{"compound": "copper chromium disulfide (CuCrS2)", "space_group": "No. 160", "system": "(11-20) surface plane", "method": "r²SCAN", "valence band maximum below the vacuum level [eV]": 5.4}
{"compound": "Ga2GeSe", "space_group": "No. 122", "method": "r²SCAN", "magnetization M [μB per atom]": 0.0}
{"compound": "CuCaLi3N2", "space_group": "No. 74", "method": "r²SCAN", "magnetization M [μB per atom]": 0.0}
{"compound": "MnCrZr(12-1)", "space_group": "No. 6", "method": "r²SCAN", "surface energy γ [J m⁻²]": 2.1}
{"compound": "Zn6Ni6Ce", "space_group": "No. 71", "method": "r²SCAN", "bulk modulus B [GPa]": 141}
{"compound": "Bi2CuFeO6", "space_group": "R3", "method": "r2SCAN+U", "bulk modulus B [GPa]": 120}
{"compound": "Fe3MnZr2", "space_group": "No. 166", "method": "r2SCAN with spin-orbit coupling, self-consistent", "magnetic anisotropy energy density K calculated self-consistently with r²SCAN [MJ/m³]": 0.51, "MAE per magnetic atom (r2SCAN, self-consistent) [meV]": 0.0726}
{"compound": "CoHf3N", "space_group": "No. 63", "method": "r²SCAN", "crystallographic density D_x [g cm⁻³]": 13.10, "E_compound − E_competing phases [meV/atom]": -22, "cohesive energy [eV/atom]": 6.78, "D(E_F) [per eV per atom]": 0.35}
{"compound": "nickel orthovanadate (Ni3V2O8)", "space_group": "No. 64", "experimental value": "ordered moment 2.28 μB (single crystal, for Ni, 0.1 K, single-crystal neutron diffraction)", "method": "r²SCAN", "remark": "the magnetic order is undecided", "maximum on-site magnetic moment [μB]": 1.61, "saturation magnetization [T]": 0.17, "energy of the lowest non-ferromagnetic order relative to the ferromagnetic state [meV per magnetic atom]": -2}
{"compound": "Al8Cu", "space_group": "No. 139", "method": "r²SCAN", "crystallographic density D_x [g cm⁻³]": 3.36, "E_compound − E_competing phases [meV/atom]": 54, "cohesive energy [eV/atom]": 3.64, "D(E_F) [per eV per atom]": 0.34}
{"compound": "FeTiAs", "space_group": "No. 62", "method": "r²SCAN", "bulk modulus B [GPa]": 147}
{"compound": "TiGeO4", "space_group": "No. 109", "system": "compare: mixture", "method": "PBEsol", "V_0 (PBEsol) [Å3/atom]": 9.91, "formation energy calculated with the PBEsol functional [eV/atom]": -2.384}
{"compound": "KNaSe3", "space_group": "Cmc21", "method": "r²SCAN", "remark": "the crystal is unstable", "ΔE for loss of solid elemental Se [eV per Se atom]": -0.12}
{"compound": "Ga4Ni9Mn3", "space_group": "No. 123", "method": "PBEsol+DMFT at 600 K with a fixed double counting, paramagnetic", "DMFT spectral gap in the paramagnetic state [eV]": 0.0, "largest DMFT instantaneous on-site magnetic moment (z component) [μB]": 3.65, "largest long-lived local moment along one axis in paramagnetic DMFT [μB]": 3.49}
{"compound": "AuBa(210)", "space_group": "No. 62", "method": "r²SCAN", "surface energy γ [J m⁻²]": 0.5}
{"compound": "SrCa3O4", "space_group": "Pm-3m", "method": "HSE06", "calculated bandgap energy [eV]": 5.0}